## Mg5P2ON6 (space group Cmc21)
r2SCAN+rVV10 results
calculated Eg: 3.80 eV

## Li2MgSnSe4 (space group Pmn21)
HSE06 results
calculated Eg: 2.65 eV
expt.: band gap = 2.62 eV (orthorhombic diamond-like, powder, 300 K, UV-vis-NIR diffuse reflectance)

## silver indium pyrophosphate (space group P21/c)
HSE06 results
calculated Eg: 4.49 eV

## MgSnO2(OH)2 (space group Pm)
HSE06 results
calculated Eg: 4.65 eV

## Ti3Cu4Sn4 (space group I-42m)
r2SCANh results
calculated Eg: 0.37 eV

## ZrTiMoO7 (space group P21/c)
HSE06 results
calculated Eg: 3.97 eV

## sodium metaantimonite (space group C2/c)
HSE06 results
calculated Eg: 2.66 eV

## LaYTeO6 (space group P212121)
r2SCAN results
calculated Eg: 4.07 eV

## ZnIn2GeN4 (space group I-4)
HSE06 results
calculated Eg: 1.51 eV

## MgNiAl6V8O32 (space group P1)
HSE06 results
calculated Eg: 2.48 eV

## Mg2Ta2C3 (space group R-3m)
LDA results
calculated Eg: 0.00 eV

## RaO (space group Fm-3m)
HSE06 results
calculated Eg: 3.12 eV